Task: estimate the r2SCAN+rVV10 result for tetragonal CaSn4Te5 (space group I4/mmm).
Answer: bulk modulus K 45 GPa

Task: estimate the DFT (r2SCAN) result for rhombohedral SrZrN2 (space group R-3m).
Answer: bulk modulus K 162 GPa

Task: estimate the DFT (r2SCAN) result for BeGaPSe (space group R3m).
Answer: bulk modulus K 81 GPa

Task: estimate the DFT (r2SCAN) result for monoclinic Li3Co3Ti6O16 (space group P2_1).
Answer: bulk modulus K 141 GPa

Q: What does DFT (r2SCAN) give for monoclinic Hf2Ti3Ge4 (space group P2_1/c)?
A: The bulk modulus K is 145 GPa.

Q: What does r2SCAN+rVV10 give for kurnakovite (MgB3O3(OH)5·5H2O)?
A: The bulk modulus K is 45 GPa.

Q: What does DFT (r2SCAN) give for Pu3Co (space group Cmcm)?
A: The bulk modulus K is 46 GPa.

Task: estimate the r2SCAN+rVV10 result for hexagonal Sr2NiCu (space group P6_3/mmc).
Answer: bulk modulus K 28 GPa

Task: estimate the DFT (r2SCAN) result for cubic Co21In2B6 (space group Fm-3m).
Answer: bulk modulus K 204 GPa

Task: estimate the r2SCAN+U+rVV10 result for perovskite YVO3 (space group Pnma).
Answer: bulk modulus K 202 GPa

Q: What does DFT (r2SCAN) give for rhombohedral Mg6Al7 (space group R-3m)?
A: The bulk modulus K is 61 GPa.

Q: What does DFT (r2SCAN) give for tetragonal Rh5AuGa4 (space group P4/mmm)?
A: The bulk modulus K is 204 GPa.

Q: What does DFT (r2SCAN) give for tetragonal Mo2MnB2 (space group P4/mbm)?
A: The bulk modulus K is 276 GPa.

Q: What does DFT (r2SCAN) give for ZrNb2C2 (space group R-3m)?
A: The bulk modulus K is 227 GPa.

Q: What does DFT (r2SCAN) give for LiGaS2 (space group Pna21)?
A: The bulk modulus K is 47 GPa.

Q: What does DFT (r2SCAN) give for florenskyite (TiFeP)?
A: The bulk modulus K is 168 GPa.

Q: What does DFT (PBEsol) give for rhombohedral Mg2Ti5C3 (space group R-3m)?
A: The bulk modulus K is 115 GPa.

Task: estimate the r2SCAN+U+rVV10 result for orthorhombic Ba2Cu2O5 (space group Pna2_1).
Answer: bulk modulus K 41 GPa

Task: estimate the r2SCAN+U result for Bi3CuO6 (space group P2/m).
Answer: bulk modulus K 93 GPa

Q: What does DFT (r2SCAN) give for orthorhombic La3Ni2O7 (space group Cmcm)?
A: The bulk modulus K is 155 GPa.
Experiment gives it a bulk modulus of 143.6 GPa (bilayer Ruddlesden-Popper (2222), single crystal, high-pressure single-crystal XRD).

Task: estimate the DFT (r2SCAN) result for monoclinic ZnWO4.
Answer: bulk modulus K 161 GPa
In the lab, it shows a bulk modulus of 153 GPa (ultrasonic velocities).

Q: What does r2SCAN+U give for tetragonal Ca4MnO5 (space group I4/m)?
A: The bulk modulus K is 123 GPa.

Task: estimate the r2SCAN+U result for rhombohedral LiFe2Rh3O8 (space group R3m).
Answer: bulk modulus K 167 GPa

Task: estimate the DFT (r2SCAN) result for tetragonal TiFePt2 (space group P4/mmm).
Answer: bulk modulus K 210 GPa